Calculated properties

Compound; Symmetry; System; Functional; Remark; Result; observed
HfTiO4; Pc, No. 7; (001) in-plane biaxial strain of -0.8%; r2SCAN; -; calculated smallest direct gap 3.425 eV; -
α-Ta2C; P-3m1, No. 164; (0001) in-plane biaxial strain of +1%; SevenNet-0 (machine-learned potential); without LO-TO splitting; top optical phonon 555 cm⁻¹; -
Nb3ReS4Se4; P3m1, No. 156; (0001) in-plane biaxial strain of +1%; rev-vdW-DF2; -; density of states within about 0.4 eV of the Fermi level 0.663 states/eV per atom; -
Cs2Rb2Cl3Br; P4mm, No. 99; -; PBE; -; energy of formation -1.91 eV per atom; -
CdHgZnTe3; Imm2; -1.5% biaxial strain in the (001) plane; r2SCAN; -; "hole mass (harmonic mean over directions) 0.133 m_e; energy relative to the unstrained cell 2.329 meV/atom; mean in-plane stress, positive in tension -0.729 GPa"; -
Pt; Fm-3m; -; r2SCAN; -; volume 15.4 Å³ per atom; volume = 15.09 Å³/atom (diffraction)
NbWS2Se2; P-6m2, No. 187; uniaxially strained by +3% along [0001]; PBE+D3(BJ); -; "lattice constant a 3.270 Å; lattice constant c 12.78 Å; density 7.000 g/cm³; mean distance to the nearest neighbour 2.504 Å; shortest distance from Nb to its first shell of neighbours 2.572 Å; longest distance from Nb to its first shell of neighbours 2.572 Å"; -
WMoS4; -; sheet, +1.5% biaxial strain in its plane; PBE; -; electron affinity 4.38 eV; -
Sr2GaVO6; Fm-3m; -; HSE06; -; calculated band gap 2.81 eV; -
TiSnS4; Cmmm, No. 65; -; PBEsol; -; energy of formation -0.73 eV per atom; -
Sn6PbSi3; Cm, No. 8; uniaxially strained by -1.5% along [100]; r2SCAN; -; "density of states within about 0.2 eV of the Fermi level 0.019 states/eV per atom; energy relative to the unstrained cell 2.017 meV/atom; uniaxial stress, positive in tension -1.392 GPa"; -
ZrVTe8; P422, No. 89; -; PET-OMat-S (machine-learned potential); -; volume 30.9 Å³ per atom; -